First-principles data

[SevenNet-l3i5 (machine-learned potential)] dicobalt carbide (Co2C) [Pbcn]: atomic volume = 9.2 Å^3/atom [experiment: Co2C (Pnnm): volume 9.38 Å³/atom (diffraction)]
[WC] C3Si3N8 [P-6]: atomic volume = 8.2 Å^3/atom
[r2SCAN+D3(BJ)] Mo3Se2Te4 [P3m1]: ΔE_f = -0.42 eV/atom
[PBEsol] CsSrCO3F [P-6m2], -2% biaxial strain parallel to (11-20): E(ε) − E(0) = 5.233 meV per atom, half-trace of the in-plane stress tensor (compression negative) = -2.044 GPa
[rSCAN] Hf3Ti3CoSb2 [P-62m], using the Hf3Zr3CoSb2 cell parameters: computed band-gap energy = 0.00 eV
[r2SCAN] AlN [Fm-3m], -0.75% uniaxial strain along [001]: computed band-gap energy = 5.51 eV [experiment: unstrained AlN (hexagonal, P63mc): band gap 6.28 eV (0 K)]
[rMS-RPBEl] In2AlGaP2As2 [Ima2] (remark: doubtful: it includes the strain energy of another functional's geometry): ΔE_f = -0.32 eV/atom
[r2SCAN] Sn2Cd2S3Te [P4mm], using the Pb2Cd2S3Te cell parameters: electronic density of states near the Fermi level (within about 0.2 eV) = 0.050 states/eV per atom
[MS1] trigonal barium disilicide, -0.75% biaxial strain parallel to (11-20): electronic density of states near the Fermi level (within about 0.2 eV) = 0.226 states/eV per atom, average v_F = 5.589 10⁵ m/s, E(ε) − E(0) = 1.222 meV per atom, half-trace of the in-plane stress tensor (compression negative) = -0.898 GPa
[r2SCAN] Ca3HfZrO7 [I4mm]: atomic volume = 14.0 Å^3/atom
[HSE06] Ce2PdPt5Al4 [Cmmm]: total magnetic moment per atom = 0.17 Bohr magnetons per atom
[PBEsol] Ba5YC6 [C2/m], using the Ba5YO6 cell parameters: mean NN distance = 2.489 angstrom
[r2SCAN] ordered CoSi0.5Ge0.5 [Cm]: lattice constant a = 11.18 angstrom, lattice constant b = 3.680 angstrom, unit-cell parameter c = 4.830 angstrom, crystallographic density D_x = 7.436 g/cm^3, mean NN distance = 2.337 angstrom, lattice angle β of the conventional cell = 100.8 degrees
[rVV10] C2H6S6 [P21/c]: computed min. direct gap = 0.754 eV
[MACE-MPA-0 (machine-learned potential)] Al2Ga2N2PAs [Amm2], Amm2 configuration, 67% heteroatomic pairs (remark: doubtful: it relaxed to a cell whose proportions differ from the given one's by over 8%): total energy with respect to the Cm-ordered phase = -4.430 meV per atom
[SevenNet-l3i5 (machine-learned potential)] BaSrCu3O5 [C2/m], C2/m configuration, 80% heteroatomic pairs: total energy with respect to the Amm2-ordered phase = -1.786 meV per atom
[PBEsol] Pb3Au2Hg2Sb4 [P-3m1]: computed band-gap energy = 0.00 eV
[SevenNet-0 (machine-learned potential)] HfCuGa2 [Cmcm]: frequency of the lowest Γ-point optical mode (negative values denote imaginary frequencies) = 34.86 cm^-1
[PBEsol] AgAl4 [R-3m], -3.6% uniaxial strain along [1-100]: atomic volume = 16.0 Å^3/atom
[r2SCAN] Cd3Hg2ZnTe6 [Cm], -3% biaxial strain in the (001) plane: maximum distance from Zn to its first-shell neighbors = 2.669 angstrom, strain component in the direction normal to (001) = 2.736 %
[r2SCAN] BaYCo2O5 [P4/mmm], ferromagnetic: ΔE_f = -2.36 eV/atom [experiment: BaYCo2O5 (P4/mmm): formation enthalpy -2.354 eV per atom (with 5.018 oxygen atoms per formula unit, at 298 K, by solution calorimetry)]
[HSE06] SrPtO3 [Cmcm]: computed min. direct gap = 2.851 eV
[EAM (force field)] Ti3WAlCo [Amm2]: isotropic shear modulus μ (Hill approximation) = 35.17 GPa, aggregate Young's modulus Y (VRH) = 96.56 GPa, Voigt-Reuss-Hill Poisson ratio ν_VRH = 0.373, longitudinal wave speed c_L in a polycrystal = 4.980 km/s, transverse acoustic velocity v_T in polycrystalline form = 2.244 km/s, Debye temperature Θ_D from the average sound velocity = 296.7 K
[r2SCAN] LaTaN2O [Fmmm], +1.5% uniaxial deformation along [100]: E(ε) − E(0) = 2.974 meV per atom, σ_uniaxial (tensile > 0) = 4.973 GPa
[SCAN] lead orthogermanate (Pb2GeO4) [Pnma]: m_h* (harmonic average over directions) = 1.482 mₑ
[r2SCAN] Ba4Zr3O10 [I4/mmm], under 8 GPa pressure (remark: doubtful): m_h* (harmonic average over directions) = 1.574 mₑ
[SevenNet-0 (machine-learned potential)] BaFe2Ga5 [Immm]: isotropic shear modulus μ (Hill approximation) = 17.58 GPa, aggregate Young's modulus Y (VRH) = 44.54 GPa, Voigt-Reuss-Hill Poisson ratio ν_VRH = 0.267, longitudinal wave speed c_L in a polycrystal = 2.942 km/s, transverse acoustic velocity v_T in polycrystalline form = 1.659 km/s, Debye temperature Θ_D from the average sound velocity = 204.4 K
[rMS-RPBEl] InBN2 [P3m1], using the GaBN2 cell parameters: computed min. direct gap = 1.576 eV
[LDA (VWN)] VZr2S3Se3 [R3]: total magnetic moment per atom = 0.12 Bohr magnetons per atom
[r2SCAN] Pb3P4 [P-43m]: isotropic shear modulus μ (Hill approximation) = 20.59 GPa, aggregate Young's modulus Y (VRH) = 51.68 GPa, elastic tensor component C11 = 54.18 GPa, elastic tensor component C12 = 25.62 GPa, elastic tensor component C44 = 26.32 GPa
[r2SCAN+D3(BJ)] SO3 [P21/c], +3% biaxial strain in the (001) plane, other dimensions held: computed band-gap energy = 6.03 eV
[CAM-B3LYP] CaY2O4 [Fd-3m]: bulk modulus K = 121 GPa